crystal; space group; experimental value; theory; remark; result
yttrium silver selenide Y6AgSe5; C2/m; -; DFT-r2SCAN; -; "average QTAIM charge of Ag -2.16 e; average QTAIM charge of Y 1.71 e; average QTAIM charge of Se -1.62 e"
CaCu3Mn2Ru2O12; C2/m; -; r²SCAN+U; -; N(EF) 0.14 per eV per atom
ZrTiSi2Se2; P4mm; -; DFT-r2SCAN; -; "shortest Si–Si bond length 2.48 Å; nearest-neighbour bond length d(Ti–Si) 2.67 Å; nearest-neighbour bond length d(Ti–Se) 2.68 Å; nearest-neighbour bond length d(Zr–Se) 2.73 Å"
lanthanum zinc iridium oxide La2ZnIrO6; P21/c; ordered moment 0.87 μB (monoclinic double perovskite, for Ir, 1.8 K, neutron powder diffraction); DFT-r2SCAN; -; iridium site moment 0.47 μ_B
Ta2VO6; P42/mnm; -; r²SCAN+U; -; separation of the two highest valence bands in the VBM spin channel 0.00 eV
rubidium vanadium oxide Rb3V3O8; P-3m1; -; r²SCAN+U shifted to the HSE06 gap; -; "long-wavelength index of refraction 1.95; electronic dielectric constant 3.78; n(589 nm) 2.01; Δn(λ → ∞) 0.014; birefringence value (Δn) at λ = 589 nm 0.034; constringence 17"
CaUSi2O7; C2; -; r²SCAN+U; -; hole eff. mass (4° from c) 22 m₀
GdTbO2Br2; P4mm; -; r²SCAN+rVV10 shifted to the HSE06 gap; 4f levels left out; "absorption threshold for vertical transitions at α = 1 μm⁻¹ 5.70 eV; calculated absorption onset relative to the band gap 0.14 eV; absorption threshold for vertical transitions at α = 10 μm⁻¹ 6.04 eV; absorption coefficient at 589 nm from direct transitions 0.00 per μm; ideal solar cell efficiency η (thickness L = 0.5 μm, direct absorption) 0.0 %"
sodium strontium thorium oxide Na2SrThO4; P2/m; -; DFT-r2SCAN; -; band gap Eg neglecting spin-orbit coupling (r2SCAN) 4.01 eV
delta-lanthanum metaborate; -; -; r²SCAN + spin-orbit coupling; -; "SOC-induced valence-band spin splitting 0.00 meV; valence-band spin-splitting coefficient α 0.00 eV Å; magnitude of the conduction-band spin splitting 0.00 meV; conduction-band spin-splitting constant α 0.00 eV Å"
Ti-Pt-Al compound Ti6PtAl2; P-62m; -; DFT-r2SCAN; -; bulk modulus B 132 GPa
cerium dysprosium sulfide CeDyS3; Pnma; -; DFT-r2SCAN; -; electron band mass 0.54 m₀
rubidium sodium thorium sulfide Rb3NaTh2S6; C2/m; -; r²SCAN+rVV10; -; volume 29.1 Å³/atom
C17H10Br2F2N6; P21/m; -; r²SCAN+rVV10 shifted to the HSE06 gap; -; "589 nm refractive index along an indicatrix axis inclined at 34° to a 1.75; RI at 589 nm (along b) 1.97; refractive index at 41° from [001] at a wavelength of 589 nm 1.98"
scandium iridium silicide Sc3Ir2Si4; C2/m; -; DFT-r2SCAN; -; N(EF) 0.46 per eV per atom
strontium manganese iridium oxide Sr3Mn2IrO9; P-3m1; -; r²SCAN+U; -; "3d orbital population per Mn atom (occupied states) 4.9; manganese 3d band centre (filled states only, Fermi level at zero) -4.09 eV; 5d orbital population per Ir atom (occupied states) 6.1; iridium 5d band centre (filled states only, Fermi level at zero) -5.67 eV; 2p orbital population per O atom (occupied states) 5.1; oxygen 2p band centre (filled states only, Fermi level at zero) -3.64 eV"